Simulation summary

According to r2SCAN+rVV10, Cs4Bi2CdCl12 in R-3m has an E_above_hull of 0.0 meV atom⁻¹, a cohesive energy of 3.15 eV per atom, a ρ of 4.08 g/cm3 and an E_form (SOC) of -1.771 eV per atom.
According to DFT-r2SCAN, La2Hf2O5S2 in I4/mmm has an E_above_hull of 0.0 meV atom⁻¹, a cohesive energy of 7.15 eV per atom, a ρ of 6.62 g/cm3 and an E_form (SOC) of -3.445 eV per atom.
At the DFT-r2SCAN level, orthorhombic perovskite sodium tantalate in Pnma shows an E_above_hull of 0.0 meV atom⁻¹, a cohesive energy of 6.41 eV per atom, a ρ of 7.15 g/cm3 and an E_form (SOC) of -2.895 eV per atom. In experiments on it, the density is 7.127 g/cm³ (single crystal) and the formation enthalpy is -1378 kJ/mol (orthorhombic perovskite, powder, 298 K, oxide melt solution calorimetry with thermochemical cycle).
According to DFT-r2SCAN, Pb2TeO5 in C2/c has an E_above_hull of 0.0 meV atom⁻¹, a cohesive energy of 4.02 eV per atom, a ρ of 8.70 g/cm3 and an E_form (SOC) of -1.167 eV per atom. In the lab, it shows a density of 8.806 g/cm³ (ottoite, calculated from X-ray cell).